Calculated properties

Within r2SCAN+rVV10, from the Fermi surface, Th3Pd5-type Er3Si5 is found to have a mean intraband plasma frequency of 3.49 eV.

Within HSE06, SrTi2SnO6 in I4mm, tetragonal is found to have a calculated lowest direct bandgap of 2.95 eV.

The (331) surface of Ta7CrFe8Sb8 in F-43m was studied in r2SCAN, where its surface energy σ equals 2.00 J m-2.

Within HSE06, on the structure from r2SCAN, of the electrons alone, at long wavelengths, GdBiFe2O6 in Pmc2_1, orthorhombic is found to have a HSE06-calculated refractive-index anisotropy Δn of 0.045 and a refractive index n (HSE06) of 2.439.

Within HSE06, Y2Sn3Te6 in C2/m, monoclinic is found to have a calculated lowest direct bandgap of 0.74 eV.

Within Boltzmann equation in the hybrid HSE06, ErHSe in P-6m2, hexagonal is found to have a ratio of coherences' conductivity κ_C to total lattice thermal conductivity at 300 K (Boltzmann equation, HSE06) of 0.09 %, a κ_L anisotropy (max/min) at 300 K from the HSE06 phonon BTE of 1.21, a lattice thermal conductivity along the least conductive direction at 300 K (BTE, HSE06) of 18.01 W m-1 K-1, an average phonon broadening relative to mode frequency at 300 K from the BTE with the HSE06 hybrid functional of 0.32 %, an average lattice thermal conductivity at 300 K from the Boltzmann transport equation (HSE06) of 20.48 W m-1 K-1 and an isotropically averaged κ_ph for 20 nm grains at 300 K at the HSE06 level of 5.4 W m-1 K-1.

The (111) facet of Pd4Ag3Hg in Pmmm, orthorhombic was studied in r2SCAN, where its surface energy σ equals 1.27 J m-2.

Within G0W0@r2SCAN, 1T-niobium diselenide is found to have an inelastic lifetime τ of 2 eV electrons in the G0W0 approximation of 2.3 fs, an electron λ_inel (2 eV, G₀W₀) of 0.7 nm, an electron λ_inel (5 eV, G₀W₀) of 0.7 nm, a quasihole lifetime at 2 eV from one-shot GW of 6.5 fs and a hole IMFP at 2 eV (G0W0) of 3.9 nm.

Within r2SCAN, rubidium niobate in Cc, monoclinic is found to have a formation enthalpy of -2.69 eV per atom.

MgCoIrS4 in Imma, orthorhombic was studied in r2SCAN, where its bulk modulus equals 111 GPa.

tetragonal lead titanate was studied in r2SCAN+rVV10, where its G-modulus equals 53 GPa and its elastic modulus equals 133 GPa. In the lab, it shows a Young's modulus of 81 GPa (298 K).

The (01-12) facet of Ag3Au3Ge10P12 in R3m, rhombohedral was studied in r2SCAN+rVV10 (remark: may be polar), where its surface energy σ equals 1.04 J m-2.

Within r2SCAN, the (0001) facet of Sc3B4O in P6_3/mmc, hexagonal is found to have a work function of 4.14 eV.

Within r2SCAN, YScSbSe in R3m is found to have a ρ_calc of 5.59 g/cm3, an energy relative to competing phases of 48 meV atom⁻¹, a cohesive energy of 4.88 eV per atom and a total DOS at the Fermi energy of 0.43 per eV per atom.

Within HSE06, tellurium dioxide in Fdd2, orthorhombic is found to have a volume per atom of 16.4 Å³ per atom. Experimentally, TeO2 (P41212) has a volume of 14.66 Å³/atom (diffraction).

Within r2SCAN+U, KFePtO4 in P2/m, monoclinic is found to have a bulk modulus of 80 GPa.

BiSiTe3 in R-3 was studied in HSE06, where its calculated lowest direct bandgap equals 1.24 eV. When BiSiTe3 (R-3) is measured, the band gap is 0.25 eV (infrared absorption edge).

Within Meep, on r2SCAN, Re3CoOs in Amm2, orthorhombic (gap: HSE06, wavelength: 365, period: 100, width: 30, height: 150) is found to have a wire grid polarizer contrast ratio at 365 nm of 44.8 dB and an optical transmission through the wire-grid polarizer (WGP) at 365 nm of 62 %.

Within vdW-DF-cx, Cu2Au2Sn in R-3m, rhombohedral is found to have a total magnetic moment per atom of 0.00 μ_B/atom.

Ta3SiN4 in Pm-3m was studied in r2SCAN, with independent particles, where its imaginary refractive index k of the film at 248 nm equals 1.60 and its film refractive index at 248 nm equals 1.50.

Ga4SiS4 in I-4, tetragonal was studied in HSE06, where its total magnetic moment per atom equals 0.00 μ_B/atom.

Within Boltzmann equation in r2SCAN+U, Rh2WO6 in P4_2/mnm, tetragonal (temperature: 300) is found to have an average lattice thermal conductivity at 300 K (r2SCAN+U) of 18.0 W m-1 K-1, a smallest principal value of the lattice thermal conductivity tensor at 300 K from the Boltzmann transport equation with r²SCAN+U of 14.30 W m-1 K-1, a ratio of κ_ph along the most conductive direction to that along the least conductive (300 K, Boltzmann equation, r²SCAN+U) of 1.39, an average frequency-normalised phonon broadening at 300 K from r2SCAN+U Boltzmann transport calculations of 1.00 % and a relative contribution of phonon coherences to the lattice thermal conductivity at 300 K (BTE, r2SCAN+U) of 2.00 %.

Within r2SCAN+rVV10, Bi2GaAsTe6 in P3m1, trigonal is found to have a formation enthalpy of -0.18 eV per atom.

manganese metavanadate in C2/m, monoclinic was studied in r2SCAN+U, where its calculated E_gap equals 1.63 eV. Experimentally, it has a band gap of 1.31 eV (powder, diffuse reflectance).